First-principles data

* rutile (titanium dioxide): rigid-ion Morse (force field) atomic volume 10.5 Å^3/atom [measured: volume 10.41 Å³/atom (diffraction)]
* AgTlTe2 [I-4m2]: DFT (r2SCAN) atomic volume 30.0 Å^3/atom [measured: volume 29.23 Å³/atom (diffraction)]
* Al2GaInP4 [Pmm2, #25]: DFT (LDA) atomic volume 21.0 Å^3/atom
* Cu2PdSn [P21/m]: DFT (PBEsol) atomic volume 14.5 Å^3/atom
* AlIn5Li6 [P3m1, #156], at p = 5 GPa: DFT (PBE) atomic volume 17.6 Å^3/atom
* Hf2SiNb2N5 [Immm, #71]: DFT (PBE) atomic volume 10.7 Å^3/atom
* ZrSnCa2O6 [Fm-3m, #225], at p = 20 GPa: rigid-ion Morse (force field) atomic volume 12.3 Å^3/atom
* VZrN2 [P-6m2, #187], at p = 7.5 GPa: DFT (r2SCAN) atomic volume 10.0 Å^3/atom